| crystal | symmetry | lab value | method | result |
|---|---|---|---|---|
| Na2LiPaS4 | P2/m | - | r2SCAN shifted to the HSE06 gap | refractive index in the long-wavelength limit 2.25; electronic part of the relative permittivity (εel) 5.07; refractive index at 589 nm 2.39; Δn (long-wavelength limit) 0.240; refractive-index anisotropy at 589 nm 0.293; Abbe's number 10 |
| calcite-type NiCO3 | - | refractive index 1.93 (calcite type, at 589 nm, in the basal plane), refractive index 1.696 (powder, at 589 nm, along c, grain immersion in white light) | r2SCAN+U shifted to the HSE06 gap | real part of the refractive index at 589 nm with the electric field perpendicular to c 1.92; refractive index at 589 nm for light polarized along c 1.69 |
| Ca3ErTi4O12 | Pm | - | r2SCAN+U | shortest Ti–O bond length 1.95 angstrom; shortest Er–O bond length 2.24 angstrom; shortest Ca–O bond length 2.32 angstrom |
| Mg3Zr2Pt2 | R-3m | - | DFT (r2SCAN) | real permittivity ε′ at 633 nm 4.7; imaginary part of the dielectric function at 633 nm 17 |
| intermetallic LaPtBi2 | P4/nmm | - | r2SCAN+rVV10 | avg. Bader vol. (La) 22.6 Å^3; avg. Bader vol. (Pt) 23.0 Å^3; avg. Bader vol. (Bi) 31.5 Å^3 |
| intermetallic Ta2CoRh | P4/mmm | - | DFT (r2SCAN) | ħω_p 5.12 eV; root-mean-square Fermi velocity 5.01 ×10⁵ m/s; ρ0λ product 10.3 ×10⁻¹⁶ Ω m²; smallest principal plasma frequency 3.64 eV; largest principal value of ωp 5.72 eV; product of resistivity and electron mean free path along the most favourable axis 8.42 ×10⁻¹⁶ Ω m² |
| zirconium germanide ZrGe | Fm-3m | - | DFT (r2SCAN) | real permittivity ε′ at 633 nm 1.5; imaginary part of the dielectric function at 633 nm 21 |
| Ca3ScZn4 | P4/mmm | - | DFT (r2SCAN) | Im ε_inter at ħω = 0.5 eV 69; Im ε_inter at ħω = 0.75 eV 48; Im ε_inter at ħω = 1 eV 17; Im ε_inter at ħω = 1.25 eV 12; Im ε_inter at ħω = 1.5 eV 11; Im ε_inter at ħω = 2 eV 8.3 |
| MnCo3 | I4/mmm | - | DFT (r2SCAN) | color coordinate L* 81; CIELAB a* 0.00; CIE b* 5; C* value in CIELAB color space 5 |
| yttrium palladium selenide Y6PdSe5 | C2/m | - | DFT (r2SCAN) | real permittivity ε′ at 633 nm -4.2; imaginary part of the dielectric function at 633 nm 7.3 |
| LiTaTeO6 | R3 | - | DFT (r2SCAN) | ΔHf -2.08 eV atom⁻¹ |
| MoF6 | Pnma | density 3.519 g/cm³ (orthorhombic, 77.16 K) | r2SCAN+rVV10 | convex hull distance ΔE_hull 0.0 meV/atom; energy of cohesion 4.32 eV atom⁻¹; theoretical density 3.72 g/cc |